Calculated properties

When Ni5Sn in Cmmm is calculated with r²SCAN, the DOS near E_F (about ±0.4 eV) is 0.941 states/eV per atom, the spin polarization around the Fermi energy is -53.63 %, the highest Γ-point phonon frequency of the simulation cell is 281.5 cm-1 and the maximum site-projected spin moment is 0.532 μ_B.

When ordered TiNbSe0.25S0.75 in I4mm is calculated with r²SCAN+D3(BJ), the DOS near E_F (about ±0.4 eV) is 0.586 states/eV per atom, the highest Γ-point phonon frequency of the simulation cell is 355.3 cm-1 and the ΔH_mix relative to TiNbSe (P4/nmm) and TiNbS (P4/nmm) is 4.966 meV/atom.

We ran HISS on Mo2WRu3Ni6 in C2/m and found that its DOS near E_F (about ±0.4 eV) is 0.492 states/eV per atom.

When TiPdGe in P-62m is calculated with WC, the DOS near E_F (about ±0.4 eV) is 0.652 states/eV per atom.

We ran rMS-RPBEl on Hf2ZrGa3Al6 in Fmmm (P = 6 GPa) and found that its DOS near E_F (about ±0.4 eV) is 0.303 states/eV per atom.

When Nb3Au in Pm-3n is calculated with HSE, the DOS near E_F (about ±0.4 eV) is 1.043 states/eV per atom.

When Hf4NbMoC6 in C2/m is calculated with GGA-PBEsol, the DOS near E_F (about ±0.4 eV) is 0.266 states/eV per atom.

We ran r²SCAN on ordered HgSn2Se2.5Te0.5 in P3m1 and found that its DOS near E_F (about ±0.4 eV) is 0.325 states/eV per atom.

We ran r²SCAN on Fe6Al3VSi2 in Cmmm (+1.6% uniaxial strain along [001]) and found that its DOS near E_F (about ±0.4 eV) is 0.701 states/eV per atom, its energy relative to the unstrained structure is 2.723 meV/atom and its tension-positive uniaxial stress is 5.087 GPa.

When Pd3Cd in R-3m is calculated with HSE12, the DOS near E_F (about ±0.4 eV) is 0.540 states/eV per atom.

We ran vdW-DF-C09 on NbNi2Si2 in Fmmm and found that its DOS near E_F (about ±0.4 eV) is 0.578 states/eV per atom.

We ran GFN1-xTB (tight binding) on PtTiNb2S8 in P3m1 ((0001) biaxial strain, ε = -1.2%) (remark: doubtful: it relaxed to a cell whose proportions differ from the given one's by over 8%) and found that its DOS near E_F (about ±0.4 eV) is 0.983 states/eV per atom, its energy relative to the unstrained structure is 1.257 meV/atom and its average in-plane stress (σ_xx + σ_yy)/2 (tensile > 0) is -1.200 GPa.

We ran AM05 on V2Ag5Au3 in Amm2 and found that its DOS near E_F (about ±0.4 eV) is 0.781 states/eV per atom and its maximum site-projected spin moment is 0.000 μ_B.

When La2Co5NiCu4 in Cmmm is calculated with r²SCAN (remark: doubtful: the average over energy may be far from the value at the Fermi level itself, and can even change the other way), the DOS near E_F (about ±0.4 eV) is 0.566 states/eV per atom.

We ran GGA-PBEsol on Ti2TaV3C4 in C2 (remark: doubtful: it relaxed to a cell whose proportions differ from the given one's by over 8%) and found that its DOS near E_F (about ±0.4 eV) is 0.445 states/eV per atom, its Voigt–Reuss–Hill shear modulus is 140.4 GPa, its E_VRH is 346.4 GPa, its highest Γ-point phonon frequency of the simulation cell is 772.4 cm-1, its ΔH_mix relative to TiTa2C2 (Immm) and TiV2C2 (Immm) is 17.99 meV/atom and its Poisson's ratio (Voigt–Reuss–Hill average) is 0.233.

We ran r²SCAN+SOC on CoPt4 in I4/m and found that its DOS near E_F (about ±0.4 eV) is 1.000 states/eV per atom, its maximum site-projected spin moment is 2.219 μ_B and its maximum on-site orbital magnetic moment (absolute value) is 0.053 μ_B.

We ran DFT-LDA on ordered ScTiSi0.5Ge0.5 in Imma and found that its DOS near E_F (about ±0.4 eV) is 0.933 states/eV per atom.

We ran HSE on ordered ScPt2Zn0.5Cd0.5 in Cmmm and found that its DOS near E_F (about ±0.4 eV) is 0.265 states/eV per atom, its Voigt–Reuss–Hill shear modulus is 75.62 GPa, its E_VRH is 196.5 GPa, its highest Γ-point phonon frequency of the simulation cell is 288.4 cm-1, its ΔH_mix relative to ScPt2Zn (I4/mmm) and ScPt2Cd (I4/mmm) is 7.883 meV/atom and its Poisson's ratio (Voigt–Reuss–Hill average) is 0.299.

When Hf6Mn3NiIr2 in Immm is calculated with DFT-LDA, the DOS near E_F (about ±0.4 eV) is 0.609 states/eV per atom and the maximum site-projected spin moment is 0.000 μ_B.

When Hf8Rh2AgAu in I4/mmm is calculated with r²SCAN, the DOS near E_F (about ±0.4 eV) is 0.565 states/eV per atom.

We ran optB88-vdW on 4Hb-tantalum disulfide ((0001) biaxial strain, ε = -0.5%) and found that its DOS near E_F (about ±0.4 eV) is 0.543 states/eV per atom, its energy relative to the unstrained structure is 0.681 meV/atom and its average in-plane stress (σ_xx + σ_yy)/2 (tensile > 0) is -1.174 GPa.

We ran r²SCAN on La2Ni2AsP in Amm2 and found that its DOS near E_F (about ±0.4 eV) is 0.480 states/eV per atom.

We ran r²SCAN+D3(BJ)-ATM+SOC on TiRu5 in Amm2 and found that its DOS near E_F (about ±0.4 eV) is 1.076 states/eV per atom.

We ran GGA-PBEsol on Al2B5N6P in R3m ((0001) biaxial strain, ε = +1.5%) and found that its DOS near E_F (about ±0.4 eV) is 0.040 states/eV per atom, its energy relative to the unstrained structure is 5.569 meV/atom and its average in-plane stress (σ_xx + σ_yy)/2 (tensile > 0) is 7.470 GPa.

In the lab, CoPd (alloy, Fm-3m) shows an ordered moment of 2 μB (for Co, neutron diffuse scattering). We ran LDA (VWN) on L10 CoPd and found that its DOS near E_F (about ±0.4 eV) is 1.299 states/eV per atom, its spin polarization around the Fermi energy is -71.77 % and its maximum site-projected spin moment is 1.894 μ_B.

When ordered CaZn2Al1.5Ga0.5 in C222 is calculated with DFT-LDA, the DOS near E_F (about ±0.4 eV) is 0.339 states/eV per atom and the ΔH_mix relative to CaZn2Al2 (I4/mmm) and CaZn2Ga2 (I4/mmm) is -2.084 meV/atom.

We ran GGA-PBEsol on Zr4FeCo in I422 and found that its DOS near E_F (about ±0.4 eV) is 1.089 states/eV per atom.

When Hf3ZrRh2 in P4mm is calculated with r²SCAN, the DOS near E_F (about ±0.4 eV) is 0.728 states/eV per atom.

We ran GGA-PBEsol on Ti2Ta4CN5 in P3m1 and found that its DOS near E_F (about ±0.4 eV) is 0.462 states/eV per atom, its spin polarization around the Fermi energy is 5.50 % and its maximum site-projected spin moment is 0.309 μ_B.

When NbMo3S2Se6 in P3m1 is calculated with LDA (VWN), the DOS near E_F (about ±0.4 eV) is 0.223 states/eV per atom.

When Sc6Au4AlIn in I4/mmm is calculated with AM05, the DOS near E_F (about ±0.4 eV) is 0.755 states/eV per atom.

When Ge3InGaTe6 in R3m (on the lattice of Ge3BiGaTe6) is calculated with HSE, the DOS near E_F (about ±0.4 eV) is 0.225 states/eV per atom.